First-principles data

crystal & space group & case & method & remark & result & experimental value \\
\hline
rhombohedral niobium(IV) sulfide (NbS2) & R-3m & (0001) plane strained biaxially by -0.5% & HSE06+D3(BJ) & without LO-TO splitting & highest phonon wavenumber at q = 0 (without LO–TO splitting) 437 cm^-1 & unstrained NbS2 (3-layer polytype, R3m): highest zone-centre phonon 450 cm⁻¹ (Raman spectroscopy) \\
monoclinic Li2 Na2 O4 Zr1 & C2/m & - & DFT-PBEsol & - & incompressibility 72 GPa & - \\
Cu2HgSiSTe2Se & Cm & +2.4% shear strain between [001] and [010] & DFT-r2SCAN & without LO-TO splitting & highest phonon wavenumber at q = 0 (without LO–TO splitting) 470 cm^-1 & - \\
orthorhombic ordered BaZn0.5Cd1.5Ge2 & C222 & using the Ba2MgCd3Ge4 cell parameters & DFT-r2SCAN & without LO-TO splitting & highest phonon wavenumber at q = 0 (without LO–TO splitting) 189 cm^-1 & - \\
TiP-type molybdenum monocarbide & - & - & DFT-HSE06 & - & average volume per atom 10.2 Å³/atom & - \\
tetragonal H2 Se1 Sr2 & I4/mmm & - & DFT-r2SCAN & - & average volume per atom 20.3 Å³/atom & - \\
orthorhombic Al1 In2 Mg3 Y6 & Immm & - & PET-OMat-S (machine-learned potential) & - & incompressibility 52 GPa & - \\
monoclinic Ca2 Ni2 Re1 & C2/m & using the Ca2MnNi2 cell parameters & DFT-r2SCAN & - & DOS within ~0.4 eV of E_F 0.866 states/eV per atom; max. Γ phonon freq. (computed cell) 238.4 cm^-1 & - \\
cubic Nb1 V1 W2 & Fm-3m & - & DFT-PBEsol & - & average volume per atom 15.4 Å³/atom & - \\
rhombohedral Au3 Rb1 Si1 & R3m & - & SG4 & - & computed bandgap energy 0.00 eV & - \\
rhombohedral Al4 Ga3 N7 & R3m & - & DFT-r2SCAN & - & ρ 4.545 g/cc; average nearest-neighbor distance ⟨d_NN⟩ 1.903 Å; cell length a 3.129 Å; lattice parameter c 53.67 Å; mean bond length between the N site and its 4 nearest neighbours 1.917 Å & - \\
tetragonal Ag1 As1 Cu1 O4 & I-4 & sheared by +1.5% between the [100] and [001] axes & HISS & doubtful: it relaxed to a cell whose proportions differ from the given one's by over 8% & computed bandgap energy 3.87 eV & - \\
monoclinic F8 Hf1 Sn2 & C2/m & - & DFT (LDA) & - & m_h* (harmonic average over directions) 0.943 m_e & - \\
gamma-GeTe & Pnma & +3% biaxial strain in the (001) plane & rMS-RPBEl & - & computed bandgap energy 0.57 eV & unstrained GeTe (amorphous): optical gap 0.52 eV (298 K, photon energy where absorption coefficient is 100 cm-1) \\
CdIn2SnO6 & R3 & +1.5% uniaxial strain along [1-100] & DFT-r2SCAN & - & cell length a 5.568 Å; lattice parameter c 14.57 Å; ρ 7.169 g/cc; average nearest-neighbor distance ⟨d_NN⟩ 2.104 Å; d_min(Cd–first shell) 2.205 Å; first-shell Cd bond distance (max.) 2.518 Å & - \\
TiNiGa & I4mm & - & r²SCAN+rVV10 & - & in-plane ρλ product 14.09 10⁻¹⁶ Ω m²; c-axis resistivity–mean free path product 8.862 10⁻¹⁶ Ω m² & - \\
monoclinic Cu2 Se2 Si1 Te2 Zn1 & C2 & - & B3PW91 & - & computed bandgap energy 1.62 eV & - \\
tetragonal Br1 Cs4 I1 O1 & I4mm & - & DFT-HSE06 & - & computed bandgap energy 1.92 eV & - \\
cubic zinc fluorotitanate (ZnTiF6) & Fm-3m & +3% (001) biaxial strain, out-of-plane dimension fixed & MS-PBEl & - & computed minimum direct band gap 4.792 eV & - \\
orthorhombic Al2 Eu1 Pd1 Zn1 & Fmm2 & - & PBEsol+U & - & magnetization M 1.43 μB per atom & - \\
α-mercury(II) sulfide & - & (10-10) plane strained biaxially by -1.5% & rev-vdW-DF2 & doubtful: two programs disagree under rev-vdW-DF2 & computed bandgap energy 1.23 eV & unstrained HgS (α (cinnabar, hexagonal), P3121): band gap 2.0 eV \\
AcZn2VN4 & I-42m & - & mBEEF & - & electron effective mass 0.93 m_e & - \\
tetragonal lithium aluminum diselenide (LiAlSe2) & I-42d & - & DFT-PBEsol & - & frequency of the lowest Γ-point optical mode (negative values denote imaginary frequencies) 71.97 cm^-1; relative permittivity ε_r (electronic contribution, averaged over directions) 5.107; directionally averaged long-wavelength refractive index 2.260; refractive index difference n_e − n_o 0.052 & - \\
orthorhombic Pb3 Sn2 Te6 Zn1 & Amm2 & using the Pb3CdSn2Te6 cell parameters & DFT-r2SCAN & without LO-TO splitting & highest phonon wavenumber at q = 0 (without LO–TO splitting) 162 cm^-1 & - \\
tetragonal dimagnesium silicide (Mg2Si) & P4/nmm & - & PET-OMAD-S (machine-learned potential) & - & formation energy from the elements -0.08 eV per atom & Mg2Si (Fm-3m): formation enthalpy -67 kJ/mol \\
MnCu2Ga & P4/mmm & - & SevenNet-0 (machine-learned potential) & not the ground state & formation energy from the elements -0.05 eV per atom & - \\
rhombohedral Br1 Mg2 N1 & R-3m & - & WC & - & electron effective mass 0.19 m_e & - \\
CuCdAlTe3 & Cm & - & DD-r²SCANH+SOC & - & computed bandgap energy 1.50 eV & - \\
tetragonal Al1 Pd8 & I4/mmm & - & PET-MAD-S 1.6 (machine-learned potential) & - & incompressibility 171 GPa & - \\
CrVO4-type indium orthovanadate & - & (100) plane strained biaxially by +0.75% & DFT-r2SCAN & - & ΔE vs. the undeformed cell 0.565 meV atom⁻¹; average in-plane stress (tensile positive) 0.886 GPa & - \\
hexagonal zinc monosulfide (ZnS) & P63mc & uniaxial strain ∥ [1-100]: -0.5% & r²SCAN+D3(BJ)-ATM & - & computed minimum direct band gap 2.750 eV & unstrained ZnS (zincblende, F-43m): band gap 3.7 eV (300 K) \\
tetragonal Fe1 Mn1 Ru4 Ta2 & I4/mmm & - & r²SCAN+rVV10 & - & DOS within ~0.2 eV of E_F 0.498 states/eV per atom; spin polarisation near the Fermi level 49.25 %; largest atomic spin magnetic moment 3.769 Bohr magnetons & - \\